Compound & Space group & System & Theory & Remark & Result & measured \\
\hline
La3B2N4 & Immm & - & r2SCAN & - & net moment 0.00 μB per atom & - \\
LiYMgSb$_2$ & P3m1, #156 & - & r2SCAN & - & density 4.56 g/cm³; energy above competing phases 33 meV/atom; cohesive energy 3.45 eV/atom & - \\
CaMg2 & P63/mmc & - & PBE & - & volume 28.3 Å³ per atom & volume 28.74 Å³/atom (293 K, diffraction) \\
cubic cesium calcium bromide & - & - & r2SCAN & - & electronic permittivity 2.87; lowest optical vibration 35 cm⁻¹; top vibration frequency 245 cm⁻¹ & - \\
RbCu2I3 & Cmcm & - & r²SCAN+rVV10 & without LO-TO splitting & top optical phonon 179 cm⁻¹ & - \\
LuHg$_8$Ga & R-3m, #166 & compare: mixture & PBEsol against the same mixture & - & energy in PBEsol above the mixture of its competing phases 58 meV per atom & - \\
rubidium lead trichloride & R3c, #161 & - & r²SCAN+rVV10 & - & calculated band gap 3.25 eV & - \\
Sr2CdZnO4 & Cm & - & at 0 K, r²SCAN & - & largest clamped Pockels coefficient r 1.89 pm/V; clamped n³r in the best direction 16.7 pm/V; largest clamped n³r over the permittivity along the field 1.09 pm/V & - \\